{"compound": "Cd6S5Te", "space_group": "R3", "method": "EV93", "me* [m0]": 0.17}
{"compound": "BN", "space_group": "Fmm2", "system": "+3% shear strain between [100] and [010]", "method": "TASK", "harmonic mean of the directional hole effective masses [m0]": 1.018}
{"compound": "FeRu3", "space_group": "Pmm2", "method": "DFT-PBEsol", "lowest optical-branch frequency at the BZ center (negative for an imaginary mode) [cm-1]": 143.9}
{"compound": "Ba2Ag2Pd2Sb3", "space_group": "I-4m2", "method": "PET-OMat-S (machine-learned potential)", "compression modulus [GPa]": 50}
{"compound": "WSiSe", "space_group": "P4/nmm", "method": "DFT-r2SCAN", "remark": "doubtful: it includes the strain energy of another functional's geometry", "ΔEf [eV atom⁻¹]": -0.1}
{"compound": "GeH3Cl", "space_group": "Cmc21", "system": "-1% biaxial strain in the (001) plane", "method": "PET-OMat-S+D3(BJ) (machine-learned potential)", "volume [Å³/atom]": 16}
{"compound": "MnCoGe", "space_group": "P63/mmc", "system": "-0.75% uniaxial strain along [11-20]", "method": "DFT-r2SCAN", "electronic DOS in a window of about ±0.2 eV centered on the Fermi energy [states/eV per atom]": 0.389, "spin polarization P close to the Fermi level [%]": -1.89, "largest atomic spin magnetic moment [μ_B]": 3.658, "expt.": "MnCoGe (hexagonal Ni2In-type, P63/mmc): ordered moment = 2.4 μB (for Mn, NMR)"}
{"compound": "ordered Zr0.5Ti0.5Ge0.5Si1.5", "space_group": "C2", "system": "+3.6% uniaxial strain along [001]", "method": "DFT-PBEsol", "electronic DOS in a window of about ±0.2 eV centered on the Fermi energy [states/eV per atom]": 0.373, "strain energy per atom [meV atom⁻¹]": 16.36, "applied uniaxial stress (σ > 0 for tension) [GPa]": 9.492}
{"compound": "LiFeP", "space_group": "P4/nmm", "system": "at 1.5 GPa", "method": "BLYP", "electronic DOS in a window of about ±0.2 eV centered on the Fermi energy [states/eV per atom]": 0.490}
{"compound": "Cr2VNb2N5", "space_group": "P1", "system": "P1 order", "method": "DFT-PBEsol", "remark": "doubtful", "calculated Eg [eV]": 0.0}
{"compound": "KRhF6", "space_group": "R-3", "method": "DFT-r2SCAN", "volume [Å³/atom]": 14}
{"compound": "Cu2CdGeTe4", "space_group": "C2", "method": "AM05", "remark": "doubtful: it includes the strain energy of another functional's geometry", "ΔE vs. I-42m order [meV atom⁻¹]": 10.66}